Calculated properties

Al₂Ru in I4/mmm, no. 139 by HSE06 -> computed largest eigenvalue gap in the neighborhood of the Fermi level 0.488 eV, computed energy of the lowest unoccupied state relative to the highest occupied state 0.488 eV [measured: Al2Ru (Fddd): band gap 0.3 eV (polycrystal, 95% dense, Arrhenius fit of resistivity above 500 K)]